Simulation summary

With GGA-PBEsol, we obtain for Co$_3$CuAl$_4$ intermetallic [P4/mmm] (uniaxial [100] strain of +2.4%, laterally clamped) a density of states within about 0.2 eV of the Fermi level of 0.445 states/eV per atom, an energy relative to the unstrained cell of 5.679 meV/atom and a uniaxial stress, positive in tension of 6.076 GPa.

With HSE, we obtain for GaSb (gallium antimonide) [P4$_2$/mnm] a calculated smallest direct gap of 0.753 eV. In experiments on GaSb (sphalerite, F-43m), the band gap is 0.72 eV.

Calculations on COTe [R3m] with rev-vdW-DF2 yield a shear modulus (Hill average) of 4.64 GPa, a Young's modulus (Hill average) of 10.69 GPa, an elastic constant C11 of 9.81 GPa, an elastic constant C12 of 3.00 GPa and an elastic constant C13 of -2.20 GPa.

With GGA-PBEsol, we obtain for an isolated sheet of ordered HfSe$_{0.75}$Te$_{1.25}$ (+0.75% in-plane biaxial strain) a work function of 4.8 eV.

Calculations on Mn6BGe2 [P-62m] (+1.5% uniaxial strain along [11-20]) with DFT-LDA yield a density of states within about 0.2 eV of the Fermi level of 1.219 states/eV per atom, a spin polarisation near the Fermi level of -3.35 % and a largest spin moment on one atom of 2.612 μB.

With PBEsol+SOC, we obtain for Gd3InO [Pm-3m] a density of states within about 0.2 eV of the Fermi level of 1.268 states/eV per atom, a largest spin moment on one atom of 6.774 μB and a largest orbital moment on one atom, in size of 0.098 μB.

Calculations on Lu$_2$CN$_2$O$_2$ [P$\bar{3}$m1] with MACE-MPA-0 (machine-learned potential) yield a shear modulus (Hill average) of 50.23 GPa, a Young's modulus (Hill average) of 135.6 GPa, an elastic constant C11 of 206.6 GPa, an elastic constant C12 of 118.1 GPa, an elastic constant C13 of 95.06 GPa and an elastic constant C33 of 348.2 GPa.

Calculations on anatase (TiO$_2$) (biaxially strained by +1% in the (001) plane) with B3LYP yield a calculated smallest direct gap of 4.268 eV. In experiments on unstrained TiO2 (anatase, I41/amd), the smallest direct gap is 3.5 eV.

Calculations on Al$_5$Ag intermetallic [Pmma] with PET-OMat-S (machine-learned potential) yield a bulk modulus of 75 GPa.

Calculations on Hf5MoCo4 [P4/mmm] with r²SCAN yield a net magnetic moment of 0.3 μB per atom.

With HSE12s, we obtain for BaMgAg2Au3 [C2] a density of states within about 0.2 eV of the Fermi level of 0.314 states/eV per atom.

With rVV10, we obtain for C$_7$H$_8$N$_4$Te [P2$_1$] (at 3 gigapascals) a hole mass (harmonic mean over directions) of 1.619 m_e.

With HSE, we obtain for TiNiCl$_6$ (titanium nickel chloride) [P$\bar{3}$1m] a net magnetic moment of 0.2 μB per atom.

With PET-OMat-S (machine-learned potential), we obtain for MgCoSn intermetallic [P4/nmm] (fixed MgCoGe cell) a shear modulus (Hill average) of 29.52 GPa, a Young's modulus (Hill average) of 83.17 GPa, an elastic constant C11 of 237.7 GPa, an elastic constant C12 of 129.6 GPa, an elastic constant C13 of 91.39 GPa and an elastic constant C33 of 263.5 GPa.

Calculations on BaGdGe$_2$ (barium gadolinium germanide) [Cmcm] with GGA-PBEsol yield a density of 6.724 g/cm³, a mean distance to the nearest neighbour of 2.879 Å, a lattice constant a of 4.437 Å, a lattice constant b of 14.90 Å, a lattice constant c of 6.574 Å and a mean distance from the Gd site to its 8 nearest neighbours of 3.103 Å.

With PBE0, we obtain for NaGaTe2 [P-4m2] (+1% isotropic strain within the (001) plane) a calculated smallest direct gap of 1.814 eV and a median energy of the optical transitions of 5.909 eV.

Calculations on C7H11NO5 [P-1] (+1% uniaxial strain along [010]) with HSE06+D3(BJ) yield a volume of 9 Å³ per atom. When unstrained C7H11NO5 (P-1) is measured, the volume is 9.05 Å³/atom (295 K, diffraction).

With AM05, we obtain for MoGa$_{12}$ intermetallic [Im$\bar{3}$] a formation energy of -0.1 eV per atom.

With HSE12s, we obtain for CoPd$_2$PtTe$_6$ (cobalt palladium platinum telluride) [R$\bar{3}$] (at 2 gigapascals) a calculated band gap of 0.0 eV.

With PET-OMat-S (machine-learned potential), we obtain for Pd$_2$Pt$_2$Ni$_7$ intermetallic [C2/m] (remark: without LO-TO splitting) a highest zone-center phonon frequency of 250 cm⁻¹.

Calculations on LiCl (lithium chloride) [P6$_3$mc] with HSE06@PBE yield a calculated smallest direct gap of 7.296 eV. As measured, LiCl (rock-salt, Fm-3m) has a band gap of 9.5 eV (approximate).

Calculations on ordered Mo$_{0.75}$W$_{0.25}$Te$_2$ [Imm2] (under uniaxial strain of -1.6% in the [100] direction) with DFT-LDA (remark: doubtful) yield a mean electron effective mass of 0.44 electron masses.

With HSE, we obtain for AgCu$_3$In$_3$ intermetallic [I4mm] (remark: doubtful: it relaxed to a cell whose proportions differ from the given one's by over 8%) a formation energy of 0.0 eV per atom.

With r2SCAN+rVV10, we obtain for Ti$_8$Si$_2$C$_3$N [Cm] (strained +3% in shear between [001] and [010]) a density of states within about 0.4 eV of the Fermi level of 0.437 states/eV per atom, an energy relative to the unstrained cell of 5.433 meV/atom and a shear stress of 4.665 GPa.

With r2SCAN+D3(BJ), we obtain for C$_2$H$_6$Mg [P2$_1$/c] a volume of 8 Å³ per atom.

Calculations on C$_{14}$H$_{18}$Ag$_2$Cl$_4$N$_2$ [C2/m] with HSE06+D3 yield a volume of 12 Å³ per atom.

With vdW-DF2, we obtain for Zn4Mg3Se3Te4 [R3m] (remark: doubtful: it includes the strain energy of another functional's geometry) a formation energy of -0.8 eV per atom.

Calculations on Mn3Ga [P63/mmc] with rSCAN (remark: not the ground state) yield a density of states within about 0.2 eV of the Fermi level of 0.870 states/eV per atom, a spin polarisation near the Fermi level of -16.27 % and a largest spin moment on one atom of 1.988 μB. Measurements on Mn3Ga (I4/mmm) find an ordered moment of 2 μB (powder, for Mn, neutron diffraction).

With r²SCAN, we obtain for K2AuCuSe2 [C2/m] (+1.5% biaxial strain in the (010) plane, other dimensions held) an energy relative to the unstrained cell of 2.390 meV/atom and a mean in-plane stress, positive in tension of 0.884 GPa.

Calculations on RbNaZnS$_2$ (rubidium sodium zinc sulfide) [C2/c] with HSE yield a formation energy of -1.1 eV per atom.

Calculations on Co$_2$PdFe$_4$ intermetallic [I4mm] with HSE yield a density of states within about 0.2 eV of the Fermi level of 0.303 states/eV per atom, a spin polarisation near the Fermi level of -35.98 % and a largest spin moment on one atom of 3.302 μB.

Calculations on Fe$_3$In$_2$ intermetallic [R$\bar{3}$m] with GGA-PBEsol yield a net magnetic moment of 1.2 μB per atom.